Calculated properties

According to rev-vdW-DF2//r²SCAN+rVV10, the reaction Ru(tmm)(CO)3 → C7H5O3Ru* + H* (by C-H scission; Ru(tmm)(CO)3 = tricarbonyl(trimethylenemethane)ruthenium) at a full inhibitor layer of butylphosphonic acid (bound by BuPO3H2 → PC4H10O3* + ½ H2; 5.4 per nm²), less one molecule per cell, on bare W(110) slab (1.48 nm² cell) (remark: not checked against measurements; an unconfirmed saddle; the reference layer relaxed to a lower form) has an E_TS relative to the separated reactants of 1.82 eV, an activation energy from the adsorbed state of 2.17 eV and an E_TS(inhibited) − E_TS(uninhibited), each at its best site of 6.82 eV.
At the PBEsol ΔSCF on r²SCAN+rVV10 geometries level, a Mo atom (bonded to O and 4 Cl, and to Ni of the surface) of intact adsorbed MoOCl4 on bare, unpassivated (110) NiAl (coverage 1.08 per nm²) (remark: not checked against measurements; may be in another magnetic state; at best metastable, as a reacted form is lower; less sure for a transition metal in a compound) shows a shift in molybdenum 3d5/2 binding energy, after addition of the substrate's work function before adsorption, from that of molybdenum bonded to O and 4 Cl in MoOCl₄ vapour of -5.82 eV.
At the r²SCAN on r²SCAN+rVV10 geometries level, one He atom in Si₂₈B₂₄N₅₄C₈H₁₀ model of amorphous SiBCN with 8 at.% hydrogen (remark: not checked against measurements; the glass is a bond-switching model) shows a median lowest-site insertion energy E_ins (5 cells, free-gas reference, negative = bound) of 0.00 eV.
According to PBEsol on HSE06 geometries, Cu incorporated on the Si sublattice (Cu_Si) in α-quartz SiO₂ (charge +1, spin 2, about C2 symmetry, nucleus: O with 2 Si at 1.59 to 1.63 Å, 4.29 Å from the atom with the most spin, mean of 2 alike) (remark: a lower, rearranged state exists) has a ¹⁷O hyperfine coupling (A_xx + A_yy + A_zz)/3 of -0.18 MHz, a ¹⁷O dipolar hyperfine coupling T (A∥ = a_iso + 2T) of -2.98 MHz, a C_Q(¹⁷O) of -4.69 MHz and a N↑ − N↓ in the atom's Voronoi cell of 0.081 electrons.
At the LAK + defect scattering theory level, interstitial Cl in ZrSi2 [Cmcm] (remark: not checked against measurements; a host atom left its site as it relaxed; another form has nearly the same energy) shows a direction-averaged residual resistivity per atomic percent in the dilute limit of 70.7 μΩ cm per at.%.
According to LDA on r²SCAN+rVV10 geometries, a free-standing HfO₂ slab (parent phase: polar orthorhombic Pca21, orientation: (110), cation layers: 8) (polar axis c, with 1 NH3 taken up on each face per 36 Å² cell) (remark: not checked against measurements; sensitive to the arrangement of H) has an absolute value of the vacuum-level discontinuity across the film of 0.01 eV.
At the harmonic transition-state theory on r²SCAN+rVV10//rev-vdW-DF2 level, the elementary step CHF₂* + * → CF₂* + H* on Rh(111) (remark: the same calculation in rev-vdW-DF2 missed its lab check on barriers; the slab's lower magnetic state isn't used) shows a log₁₀ of the forward rate constant k_f (s⁻¹) at 200 °C of 10.0, a log₁₀ of the forward rate constant k_f (s⁻¹) at 300 °C of 10.3, a log₁₀ of the forward rate constant k_f (s⁻¹) at 400 °C of 10.6 and a log10 of the site-normalized backward rate constant in s⁻¹ at unit coverages, 300 °C of 5.6.
At the r²SCAN level, Y3NiAl3Ge2 [P-62m] shows a unit-cell edge length a of 6.937 angstrom and a unit-cell parameter c of 4.162 angstrom. In the lab, Y3NiAl3Ge2 (P-62m) shows a = 6.948, c = 4.157 Å (diffraction).
At the r²SCAN+rVV10 level, F₂ on the 2×1 reconstructed Si(100) surface terminated by one F per dimer atom (coverage 0.85 per nm², intact) (remark: not checked against measurements; at best metastable, as a reacted form is lower in r2SCAN+rVV10) shows an adsorption energy, negative when adsorption is favourable of -0.23 eV.
According to r²SCAN, an In atom (with a share of the trapped electrons; neighbours O at 2.13, 2.17 and 2.24 Å; nearest metal Zn at 2.61 Å; 1.51 Å from the defect) at an O vacancy (charge 0; the missing O was bonded to 1 In, 1 Ga and 2 Zn; nearest metals In at 1.5 Å, Zn at 2.2 Å, Zn at 2.3 Å, Ga at 2.7 Å and Zn at 3.5 Å) in amorphous 1:1:2 indium-gallium-zinc oxide (remark: a learned potential made the glass) has a defect-induced increase in the s-electron population of the atom's sphere of 0.21.
At the HSE06 ΔSCF level, an N atom (bonded to 3 Si at 1.74 to 1.76 Å; 0.9 Å into the 4H-SiC from the interface) in a stack of nitrided SiO2 on 4H-SiC(11-20) (remark: atoms' shifts narrowly missed their lab check; one small model of the interface) shows a N 1s BE (vs. 4H-SiC VBM, calibrated to one measured line) of 396.04 eV.
According to HSE, interstitial O in amorphous In-Ga oxide (In:Ga = 1:1) (at a site where it rests at charge 0 as a peroxide ion, with O bonded to Ga at 1.93 Å, Ga at 1.94 Å, and O bonded to Ga at 1.98 Å, In at 2.15 Å) (remark: a learned potential made the glass; not checked against measurements, and a related check on crystals missed; a single hole may be bound too weakly; one site in one model; includes a lasting rearrangement of the glass) has an effective electron correlation energy (U) of -0.24 eV.
According to B2GP-PLYP-D3(BJ)//ωB97X-D3(BJ), the gas-phase dissociative electron attachment e⁻ + InMe2(OPh) → InMe(OPh) + CH3⁻ (remark: not checked against measurements) has an E_th (thermochemical, 0 K) of 2.65 eV.
At the r²SCAN level, an O atom (bonded to 2 Ga and 1 Zn; 2.74 Å from the defect) at interstitial H (charge -1; as H on metal; nearest metals Zn at 1.7 Å, Zn at 1.8 Å, Zn at 2.9 Å, In at 3.0 Å and Ga at 3.6 Å) in low-density amorphous InGaZnO₄ (5.24 g/cm³) (remark: not checked against measurements; a learned potential made the glass; usually not the lowest form at this charge; includes a lasting rearrangement of the glass; without the cell's charged background, about 0.2 eV higher per unit of positive charge; with the core hole its sign may differ) shows an O 1s XPS binding energy shift (initial-state approximation) referenced to the mean of all O sites in the defect-free film of -0.14 eV and an initial-state contribution to the O 1s binding energy shift, referenced to the same atom with no defect present of -0.40 eV.
According to r²SCAN-D4//PBE0-D3(BJ), the gas-phase reaction FeCpCl(CO)2 → FeCp(CO)2 + Cl has a BDE at 298 K of 292.4 kJ/mol.
According to TASK, N on O's site near the interface of amorphous Al2O3 on bixbyite In2O3(001) (7.2 Å into the bixbyite In2O3 from interface 1) (remark: one site in one model; a metastable level in HSE06; the same calculation in HSE06 missed its lab check) has an ε(+2/+1) above E_V of bixbyite In₂O₃ of 0.89 eV and an ε(+1/0) above E_V of bixbyite In₂O₃ of 0.48 eV.
At the r²SCAN level, Al in place of Co at the Σ3 (112)[11̄0] symmetric tilt boundary of CaF2-structure CoSi₂ (most stable site, one solute atom per 1.04 nm²) shows a minimum Al-Co distance from the solute of 2.31 angstrom, a minimum Al-Si distance from the solute of 2.46 angstrom, a Bader charge of the aluminum solute of 1.95 e, a μ_Hirshfeld(Al solute) of 0.00 μ_B and a Voronoi volume of the Al solute of 12.9 Å3.
At the ωB97X-D3(BJ) level, gaseous RhCl(PF3)⁺ (doublet, cation of: chloro(trifluorophosphine)rhodium) shows a q_Hirshfeld(Rh) of 0.66 e, a q_Hirshfeld(Cl) of -0.07 e, a Hirshfeld charge on the PF3 ligand of 0.42 e, a Hirshfeld atomic spin population of rhodium of 0.98, a Hirshfeld atomic spin population of chlorine of -0.01 and a Hirshfeld spin population on the trifluorophosphine ligand of 0.02.
At the PBEsol on r²SCAN geometries level, the (0001) intrinsic stacking fault with ...ABABCBCB... stacking in ZnO [P6₃mc, no. 186] (under 2% compressive biaxial strain in the plane) (remark: not checked against measurements) shows a planar fault energy of 18.5 mJ/m².
According to ωB97M-V/SMD//B3LYP-D4 with no outer waters, aqueous [Ni(C2H8N2)2(H2O)2]²⁺ (octahedral, triplet, ligand bound by 4 amine N; ligand, in any protonation state: ethylenediamine) has an intrinsic atomic orbital (IAO) charge of the Ni atom of 1.31 e, a mean intrinsic atomic orbital charge per ethylenediamine ligand of 0.27 e, an average intrinsic atomic orbital (IAO) charge per coordinated water molecule of 0.08 e, a partial charge on the most positive H atom from intrinsic atomic orbital analysis of 0.429 e and a spin population at the Ni center of 1.71.
According to PBEsol on r²SCAN geometries, titanium on the tantalum sublattice at the γ_us configuration for (110) slip by 1/2[11̄1] in Ta [Im3̄m, no. 229] (remark: not checked against measurements) has an E_seg at the site nearest the fault plane, negative for binding of -0.135 eV.
At the r²SCAN level, the Cl-O pair (Cl_C–Oᵢ) in 4H-SiC (4H polytype, charge +1, on the C site with 4 Si at 1.89 Å) shows a Bader charge of one Si atom 3.3 Å from the defect center of 2.74 e, a mean Bader charge on 4 C atoms at 3.5 Å from the defect centre of -2.73 e and a Bader charge of one C atom 5.2 Å from the defect center of -2.73 e.
At the a collision-limit estimate on ωB97M(2)//PBE0-D3(BJ) level, the gas-phase reaction ZrPh4 → ZrPh3 + Ph (remark: not checked against measurements) shows an upper bound on log10(k∞/s⁻¹) at 200 °C of -19.4, an upper bound on log10(k∞/s⁻¹) at 300 °C of -12.5 and an upper bound on log10(k∞/s⁻¹) at 400 °C of -7.7.
According to RPBE ΔSCF on r²SCAN+rVV10 geometries, a C atom (in CH3Ga; bonded to 3 H and Ga) of reacted GaMe3 (split into CH3Ga (on Ir) and 2 × CH3 (on Ir)) on Ir(111) with a quarter monolayer of O adsorbed at fcc hollows in a (2×2) pattern (coverage 0.98 per nm²) (remark: its lab check passed, but had no case like this; other products may be lower) has a C 1s core-electron binding energy (CEBE) from E_F on a scale anchored to one measured line of 283.80 eV.